First-principles data

Compound  Symmetry  Theory  Volume [Å³/atom]  experimental value
cesium plutonium tin bromide (CsPuSn2Br8)  P-1  r2SCAN+rVV10  36.8  -
cesium bismuth plutonium telluride (Cs3BiPu2Te6)  C2/m  r2SCAN+rVV10  40.8  -
sodium zinc nickel fluoride (Na2ZnNiF6)  P21/c  r2SCAN+U  11.4  -
rubidium tin bromide (Rb2Sn3Br8)  C2/m  r2SCAN+rVV10  38.3  -
barium platinum tin oxide (Ba2PtSnO6)  R-3m  r²SCAN  14.6  -
sodium silver indium fluoride (NaAg2InF6)  P21/c  r²SCAN  14.1  -
Se6 Si1 Sn4  Cc  r2SCAN+rVV10  30.2  -
intermetallic HfNi12Ga3  P4/mmm  r²SCAN  11.4  -
lanthanum manganese arsenide (LaMnAs2)  P4/nmm  r²SCAN  22.1  -
lead tin sulfide (Pb2SnS4)  Cmmm  r2SCAN+rVV10  28.0  -
intermetallic Ag4Au3In  Immm  r²SCAN  17.9  -
Co1 I2 O3 Sb2  P-1  r2SCAN+U+rVV10  23.4  -
F1 Sb1 Sr1  P21/m  r2SCAN+rVV10  25.0  -
intermetallic Fe2PtAl  F-43m  r²SCAN  13.1  -
Ta6FeSn2  P-62m  r²SCAN  17.9  -
Fr3 Se2 Te2  P-1  r2SCAN+rVV10  44.8  -
intermetallic Ta5RuRh4  P4/mmm  r²SCAN  15.7  -
calcium silver antimonide (Ca2AgSb2)  C2/m  r2SCAN+rVV10  27.0  -
TaNb2Mn3  P4/mmm  r²SCAN  14.2  -
Sr5Si3H  I4/mcm  r²SCAN  28.4  -
yttrium cobalt fluoride (Y2CoF8)  C2/m  r2SCAN+U  13.2  -
Cd1 Na2 O4 Si1  I-4  r²SCAN  13.7  -
Bi3 Rh9 Si2 Y3  P-62m  r²SCAN  17.7  -
barium zinc arsenide (BaZn2As2)  Fddd  r2SCAN+rVV10  23.9  BaZn2As2 (Pnma): volume 23.19 Å³/atom (diffraction)